We ran PET-MAD-S 1.6 (machine-learned potential) on Hg2Zn2S3Se in P3m1 and found that its atomic volume is 23.6 Å^3/atom.
We ran DFT (PBE) on Cu₃Al₄ in C2/m and found that its shortest interatomic distance d_min is 2.572 Å.
When silver(III) oxide (Ag₂O₃) in Fdd2 is calculated with r2SCANh+D4, the computed energy band gap is 1.44 eV.
When As substituting for P in filled skutterudite LaOs4P12 in Im-3 (1 in 24) is calculated with TPSS (remark: doubtful), the density of electronic states g(E) within roughly 0.4 eV on either side of the Fermi level is 0.233 states/eV per atom.
We ran vdW-DF-cx on a (001) film of Cu2Sb (about 12 Å thick) and found that its workfunction is 4.63 eV.
When a (111)-oriented slab of strontium fluoride (SrF₂) (t ≈ 10 Å, outermost F atoms replaced with H) is calculated with revPBE, the VBM depth below vacuum is 5.53 eV.
We ran DFT-LDA on a neutral Mg vacancy (site 3 of 3) in MgZnO2 in P3m1 (36-atom cell) (remark: doubtful: the moment doesn't fit the electron count, so bands are partly filled on this k-mesh) and found that its total spin moment per cell is 1.813 μB and its largest single-site spin moment (m_max) is 0.287 μB.
We ran DFT (PBEsol) on KTaO3 in Pm-3m and found that its unit cell dimension a is 3.987 Å. As measured, it has a = 3.989 Å (cubic perovskite).
We ran DFT (PBEsol) on Cl substituting for O (site 2 of 4) in CdInAlO4 in R3m (under +1.5% of biaxial strain in the (0001) plane (on the ordered crystal's own axes), 6.25% Cl) and found that its unit cell dimension a is 3.370 Å, its c is 27.76 Å, its average distance from the dopant site to its nearest neighbor is 2.289 Å and its per-atom volume change ΔV/V0 is 4.194 %.
When the (112̄0) PtCu₂ surface in P3̄m1 (slab thickness = 4.0 Å) is calculated with DFT (PBEsol) (remark: doubtful: it includes the strain energy of another functional's geometry), the surface energy is 2.15 J m-2.
When ordered HfS₀.₅Se₁.₅ in C2/m is calculated with PBE+D3(BJ), the unit cell dimension a is 13.64 Å, the cell parameter along the b axis is 3.693 Å, the c is 12.77 Å, the calculated density is 7.292 g/cm³, the mean distance to the closest neighbouring atom is 2.611 Å and the β angle of the conventional unit cell is 117.6 °.
When the (112̄0) ordered Sc₀.₂₅Al₀.₇₅N surface in P3m1 (slab thickness = 6.4 Å) is calculated with DFT (PBEsol), the computed energy band gap is 2.61 eV.
We ran DFT (PBEsol) on the (100) anti-Ruddlesden-Popper Ca₄P₂O surface (slab thickness = 8.9 Å) and found that its mean distance to the closest neighbouring atom is 2.508 Å, its geometric slab thickness excluding atomic radii is 7.147 Å and its shortest interatomic distance d_min is 2.230 Å.
We ran DFT (PBEsol) on the Ba_Cs defect in CsMn₂P₂ in I4/mmm (on 1 of 5 sublattice sites) and found that its substitution energy is -1.08 eV.
When the (110) cubic zinc telluride surface (slab thickness = 17.2 Å) is calculated with DFT (r2SCAN), the computed energy band gap is 2.19 eV. Experimentally, bulk ZnTe (F-43m) has a band gap of 2.26 eV.
When the (100) YAgSb₂ surface in P4/nmm (slab thickness = 8.6 Å) is calculated with DFT (PBEsol), the workfunction is 4.24 eV.